Q: What does optB86b-vdW give for CsSCN (Pnma, #62)?
A: The isotropic shear modulus is 5.52 GPa, the isotropic Young's modulus is 14.8 GPa, the isotropic Poisson's ratio is 0.340, the elastic constant C11 is 20.4 GPa, the elastic constant C12 is 7.7 GPa and the elastic constant C13 is 17.0 GPa.

Q: What does BEEF-vdW give for B1 LiCl?
A: The isotropic shear modulus is 21.3 GPa, the isotropic Young's modulus is 52.5 GPa, the isotropic Poisson's ratio is 0.230, the elastic constant C11 is 52.7 GPa, the elastic constant C12 is 22.3 GPa and the elastic constant C13 is 22.3 GPa.
As measured, it has a shear modulus of 19.23 GPa (rock salt, 295 K, Hill average of measured single-crystal constants, ultrasonic pulse), a Young's modulus of 47.97 GPa (NaCl structure, polycrystal, 298 K, Voigt-Reuss-Hill average of single-crystal constants, from single-crystal elastic constants), a Poisson's ratio of 0.248 (rock salt, 295 K, Hill average of measured single-crystal constants, ultrasonic pulse), a C11 of 49.4 GPa (single crystal, 300 K) and a C12 of 23.1 GPa (single crystal, 300 K).

Task: estimate the optB86b-vdW result for HoPO4 (I41/amd).
Answer: isotropic shear modulus 66.4 GPa, isotropic Young's modulus 174 GPa, isotropic Poisson's ratio 0.311, elastic constant C11 290 GPa, elastic constant C12 31.9 GPa and elastic constant C13 100 GPa
In experiments on it, the Young's modulus is 170 GPa (polycrystal, 98% dense) and the Poisson's ratio is 0.299 (polycrystal, 98% dense).

Task: estimate the PBE+D3 result for Bi$_{12}$TiO$_{20}$ (I23, #197).
Answer: isotropic shear modulus 32.7 GPa, isotropic Young's modulus 82.8 GPa, isotropic Poisson's ratio 0.265, elastic constant C11 122 GPa, elastic constant C12 27.0 GPa and elastic constant C13 27.0 GPa
Measurements on it find a C11 of 125 GPa (295 K) and a C12 of 28 GPa (295 K).

Task: estimate the revPBE result for kagome-staircase Ni$_{3}$V$_{2}$O$_{8}$.
Answer: isotropic shear modulus 59.3 GPa, isotropic Young's modulus 153 GPa, isotropic Poisson's ratio 0.287, elastic constant C11 186 GPa, elastic constant C12 75.1 GPa and elastic constant C13 81.1 GPa

Task: estimate the PBE+D3 result for cubic Hf3N4 (I-43d).
Answer: isotropic shear modulus 139 GPa, isotropic Young's modulus 349 GPa, isotropic Poisson's ratio 0.255, elastic constant C11 438 GPa, elastic constant C12 137 GPa and elastic constant C13 137 GPa

Q: What does r2SCAN+D3 give for huebnerite manganese tungstate (remark: D3 may have made this false)?
A: The isotropic shear modulus is 59.3 GPa, the isotropic Young's modulus is 156 GPa, the isotropic Poisson's ratio is 0.319, the elastic constant C11 is 209 GPa, the elastic constant C12 is 99.6 GPa and the elastic constant C13 is 112 GPa.

Task: estimate the revPBE+D3 result for GdB$_{6}$ (Pm$\bar{3}$m, #221).
Answer: isotropic shear modulus 102 GPa, isotropic Young's modulus 257 GPa, isotropic Poisson's ratio 0.257, elastic constant C11 489 GPa, elastic constant C12 19.2 GPa and elastic constant C13 19.2 GPa
As measured, GdB6 (Pm-3m) has a Young's modulus of 209 GPa (polycrystal, 96.7% dense), a C11 of 467 GPa (single crystal, 200 K, ultrasonic) and a C12 of 51 GPa (single crystal, 200 K, ultrasonic).

Q: What does PBE+D3 give for body-centered cubic Na?
A: The isotropic shear modulus is 3.31 GPa, the isotropic Young's modulus is 8.85 GPa, the isotropic Poisson's ratio is 0.336, the elastic constant C11 is 10.2 GPa, the elastic constant C12 is 8.3 GPa and the elastic constant C13 is 8.3 GPa.
When it is measured, the shear modulus is 2.53 GPa (bcc, 298 K), the Young's modulus is 6.8 GPa (bcc, 298 K), the Poisson's ratio is 0.315 (bcc, 90 K), the C11 is 7 GPa (bcc, single crystal, 298 K) and the C12 is 6.1 GPa (bcc, single crystal, 298 K).

Task: estimate the SCAN result for scheelite LiYF$_{4}$.
Answer: isotropic shear modulus 34.5 GPa, isotropic Young's modulus 91.6 GPa, isotropic Poisson's ratio 0.327, elastic constant C11 128 GPa, elastic constant C12 55.9 GPa and elastic constant C13 66.0 GPa
As measured, it has a shear modulus of 35 GPa (Voigt average of ultrasonic elastic constants), a Young's modulus of 75 GPa (tetragonal, single crystal, 300 K), a Poisson's ratio of 0.33 (laser rod material), a C11 of 121 GPa (single crystal), a C12 of 60.9 GPa (ultrasonic) and a C13 of 52.6 GPa (ultrasonic).

Q: What does vdW-DF3-opt2 give for Be (P63/mmc)?
A: The isotropic shear modulus is 158 GPa, the isotropic Young's modulus is 332 GPa, the isotropic Poisson's ratio is 0.0500, the elastic constant C11 is 310 GPa, the elastic constant C12 is 25.5 GPa and the elastic constant C13 is 13.7 GPa.
In the lab, it shows a shear modulus of 150 GPa (polycrystal), a Young's modulus of 293 GPa (polycrystal, commercial sheet), a Poisson's ratio of 0.033 (single crystal, Hill average of measured single-crystal constants), a C11 of 292 GPa (hcp, 298 K), a C12 of 26.7 GPa (hcp, single crystal) and a C13 of 14 GPa (hcp, single crystal).

Task: estimate the HSE06 hybrid DFT result for Re2C (P63/mmc).
Answer: isotropic shear modulus 306 GPa, isotropic Young's modulus 749 GPa, isotropic Poisson's ratio 0.223, elastic constant C11 820 GPa, elastic constant C12 246 GPa and elastic constant C13 218 GPa